[r²SCAN] trigonal indium gallium aluminum arsenide (In2GaAl3As6) in P3m1, tin substituting for indium (site 2 of 2), 1 in 8 (remark: doubtful): theoretical max. energy gap near E_F = 0.647 eV
[evGW@r²SCAN] triclinic TeS in P1: theoretical max. energy gap near E_F = 1.171 eV, theoretical gap between the highest occupied and lowest unoccupied levels = 1.171 eV
[r²SCAN] monoclinic ScBi2S4Br in C2/m, tellurium substituting for bromine, 1 in 6 (remark: doubtful): theoretical max. energy gap near E_F = 1.117 eV
[HSE] chalcopyrite AgInSe2, gallium substituting for indium, 1 in 10: theoretical max. energy gap near E_F = 1.090 eV, theoretical gap between the highest occupied and lowest unoccupied levels = 1.090 eV [observed: undoped AgInSe2 (I-42d): band gap = 1.18 eV]
[r²SCAN+D3(BJ)] orthorhombic Mg2PN3 in Cmc2_1: theoretical max. energy gap near E_F = 4.405 eV, theoretical gap between the highest occupied and lowest unoccupied levels = 4.405 eV [observed: band gap = 5.0 eV (powder, diffuse reflectance)]
[HSE] α-B in R-3m, Te substituting for B (6-fold site), 1 in 48: theoretical max. energy gap near E_F = 0.258 eV, theoretical gap between the highest occupied and lowest unoccupied levels = 0.000 eV [observed: undoped B (phase not stated): band gap = 1.55 eV (298 K)]
[HSE] orthorhombic ordered Ga0.375Al0.625As in Pmm2, indium substituting for gallium (site 1 of 2), 1 in 6: theoretical max. energy gap near E_F = 1.970 eV, theoretical gap between the highest occupied and lowest unoccupied levels = 1.970 eV
[r²SCAN] monoclinic yttrium scandium niobium oxide (YScNb2O8) in C2, sulfur substituting for oxygen (site 4 of 4), 1 in 16: theoretical max. energy gap near E_F = 2.916 eV, theoretical gap between the highest occupied and lowest unoccupied levels = 2.916 eV